LaHI2 (P63/mmc) by r2SCAN+D4 => atomic volume 30.5 Å³/atom
Ba2ThZrO6 (P4/mbm) by r2SCAN => atomic volume 16.5 Å³/atom
Al2C4Zr3 (R-3m) by r2SCAN+rVV10 => atomic volume 12.4 Å³/atom
kesterite-type Cu2SiTe4Zn by r2SCAN+rVV10 => atomic volume 26.2 Å³/atom
BaPdSb (P-6m2) by r2SCAN+rVV10 => atomic volume 29.6 Å³/atom
IO3 (R-3) by r2SCAN => atomic volume 12.7 Å³/atom
Ag2CaGe2 (I4/mmm) by r2SCAN => atomic volume 20.4 Å³/atom; vs experiment: volume 20.49 Å³/atom (diffraction)
BaSrH2I2 (P4mm) by r2SCAN => atomic volume 27.8 Å³/atom
Ge3Si2H2I2 (P-3m1) by r2SCAN+D4 => atomic volume 23.6 Å³/atom
Cs3VO4 (Imm2) by r2SCAN+rVV10 => atomic volume 23.1 Å³/atom
CaTi2Al20 (Fd-3m) by r2SCAN => atomic volume 16.9 Å³/atom
AsIrSr (Pnma) by r2SCAN+rVV10 => atomic volume 23.7 Å³/atom